Computed values

monoclinic MnFe2 (C2/m), ε_[001] = +2.4%, uniaxial by LDA => DOS within ~0.4 eV of E_F 1.103 states/eV per atom, largest single-site spin moment (m_max) 1.919 Bohr magnetons
epsilon-cobalt monosilicide, (001) in-plane biaxial strain of +1% by GGA-PBE => D_calc 6.571 g/cm3, mean nearest-neighbor separation 2.323 Å, minimum first-shell distance around Co 2.323 Å, maximum first-shell bond length around cobalt 2.743 Å, ε_⊥ (normal to the (001) plane) -0.759 % [expt.: unstrained CoSi (FeSi type, P213): density 6.592 g/cm³ (X-ray)]
tetragonal CoNiO2 (P4/mmm) by HSE06 (remark: not the ground state) => magnetic moment 1.25 μ_B/atom
monoclinic ScCu3In2O6 (C2/m), (001) in-plane biaxial strain of +0.8% by GGA-PBEsol (remark: doubtful) => harmonic mean of the directional hole effective masses 2.656 mₑ
PbZrO3 (Pm-3m) by HSE06@PBE => theoretical E_g^dir 3.494 eV
rhombohedral AgCu3O2 (R-3m) by PBE0 => theoretical band gap 2.63 eV
PtAgNiAl (Pmmm) by r²SCAN => formation energy per atom -0.39 eV/atom
hexagonal nickel monotelluride, (0001) in-plane biaxial strain of -0.5% by PW91 => volume 18.4 Å³/atom [expt.: unstrained NiTe (P63/mmc): volume 18.45 Å³/atom (diffraction)]
hexagonal MnFe2Co (P-6m2) by MACE-MPA-0 (machine-learned potential) => formation energy per atom 0.06 eV/atom
cubic Li3La (Pm-3m) by r²SCAN => D_calc 2.397 g/cm3, mean nearest-neighbor separation 3.395 Å, length of lattice vector a 4.801 Å, d_min(La–any atom) 3.395 Å
tetragonal PtPdGeSi (P4mm) by PET-OMat-S (machine-learned potential) => arithmetic mean of the Voigt and Reuss shear moduli 43.17 GPa, Young's modulus (Voigt–Reuss–Hill average) 117.8 GPa, elastic constant C11 155.6 GPa, elastic constant C12 133.2 GPa, elastic constant C13 113.6 GPa, elastic constant C33 313.1 GPa
orthorhombic NiZnSn8 (C222), (100) in-plane biaxial strain of +1.5% by PET-MAD-S 1.6 (machine-learned potential) => strain energy 1.460 meV/atom, mean in-plane stress σ_∥ (positive = tensile) 0.567 GPa
α-wolfram by GGA-PBE => volume 16.2 Å³/atom [expt.: volume 15.85 Å³/atom (diffraction)]
TiSiC2 (R3m) by PET-OMat-S (machine-learned potential) => bulk modulus K 172 GPa
tetragonal perovskite lead(II) titanate, (001) in-plane biaxial strain of -1% by PET-OMat-S (machine-learned potential) => volume 14.0 Å³/atom [expt.: unstrained PbTiO3 (P4mm): volume 12.67 Å³/atom (158 K, diffraction)]
orthorhombic Fe8Co5Pd3 (Cmm2), (001) in-plane biaxial strain of -1.5% by GGA-PBE => DOS within ~0.4 eV of E_F 0.822 states/eV per atom, spin polarization near the Fermi level -59.04 %, largest single-site spin moment (m_max) 2.849 Bohr magnetons, strain energy 5.176 meV/atom, mean in-plane stress σ_∥ (positive = tensile) -4.156 GPa